HfZrCrN₃ [P3m1] / DFT-PBEsol / atomic volume: 10 Å³/atom
Pd6Ge2Si [P-6] / SevenNet-l3i5 (machine-learned potential) / atomic volume: 15 Å³/atom
In₅Bi₃ [I4/mcm] / DFT (LDA) / atomic volume: 27 Å³/atom
TiTaTe4 [P-3m1], -3% uniaxial strain along [11-20] / DFT (LDA) / atomic volume: 25 Å³/atom
BFN [P4/mmm] / SevenNet-l3i5 (machine-learned potential) / atomic volume: 14 Å³/atom
SnSi₉ [R3m] / WC / atomic volume: 22 Å³/atom
In2TlGaTe4 [I222] / PET-OMat-S (machine-learned potential) / atomic volume: 33 Å³/atom
In₂Ga₂AlN₅ [R3m] / DFT (LDA) / atomic volume: 10 Å³/atom
Ge15Si [P3m1], +2.4% biaxial strain in the (0001) plane / GFN1-xTB (tight binding) / atomic volume: 25 Å³/atom
Hf₄ZrW₃C₈ [Cm], +2.4% biaxial strain in the (001) plane / SevenNet-0 (machine-learned potential) / atomic volume: 12 Å³/atom
WMoO₆ [P4/mmm], at 4 GPa / PET-OMAD-S (machine-learned potential) / atomic volume: 13 Å³/atom
Pb2SSe [P4/mmm] / AM05 / atomic volume: 28 Å³/atom
alpha-CsCl [Pm-3m], at 1.5 GPa / DFT (LDA) / atomic volume: 30 Å³/atom [measured: CsCl (Pm-3m) at ambient pressure: volume = 34.84 Å³/atom (diffraction)]
CaMg₂Bi₂ [P3̄m1] / DFT-PBEsol / atomic volume: 29 Å³/atom [measured: volume = 29.57 Å³/atom (173 K, diffraction)]
NiPt [Pm3̄m] / SevenNet-l3i5 (machine-learned potential) / atomic volume: 13 Å³/atom
YSc₄GaN₆ [P4mm] / MACE-MPA-0 (machine-learned potential) / atomic volume: 12 Å³/atom
hcp lithium metal / PET-OMAD-S (machine-learned potential) / atomic volume: 20 Å³/atom [measured: volume = 21.34 Å³/atom (78 K, diffraction)]
thallium monoselenide [P6₃/mmc], +1% biaxial strain in the (0001) plane / rSCAN / atomic volume: 34 Å³/atom [measured: unstrained TlSe (I4/mcm): volume = 28.02 Å³/atom (diffraction)]
hcp elemental silver [P6₃/mmc] / DFT-PBEsol / atomic volume: 17 Å³/atom [measured: volume = 17.81 Å³/atom (diffraction)]
LiAg3Pd2H4 [Amm2], +1% uniaxial strain along [100] / DFT-PBE / atomic volume: 11 Å³/atom
InAlPSb [Pmm2], -0.75% biaxial strain in the (010) plane / DFT-r2SCAN / atomic volume: 27 Å³/atom
MgZnTe₂ [P3m1] / DFT (LDA) / atomic volume: 30 Å³/atom
TaNb [Cmmm] / WC / atomic volume: 18 Å³/atom
Cd₄SSe₂Te [Pm], -2% biaxial strain in the (001) plane / DFT (LDA) / atomic volume: 28 Å³/atom
LuGaO₃ [P6₃/mmc] / DFT-PBEsol / atomic volume: 12 Å³/atom
WCrO₆ [P4cc], at 2.5 GPa / PET-OMat-S (machine-learned potential) / atomic volume: 13 Å³/atom
Cd4ZnTe5 [Cm], -1% biaxial strain in the (001) plane / DFT-PBEsol / atomic volume: 32 Å³/atom
Ta₂Ru₃Co₃ [Pmmm] / DFT-PBE / atomic volume: 13 Å³/atom
PdNiGeSi [Pm], at 9 GPa / DFT-r2SCAN / atomic volume: 13 Å³/atom
Si₄Ge₃Sn [Cm], +0.8% uniaxial strain along [010] / PET-MAD-S 1.6 (machine-learned potential) / atomic volume: 23 Å³/atom
hexagonal WC [P-6m2] / PET-MAD-S 1.6 (machine-learned potential) / atomic volume: 11 Å³/atom [measured: volume = 10.38 Å³/atom (diffraction)]
In4NP2As [R3m] / DFT-PBE / atomic volume: 25 Å³/atom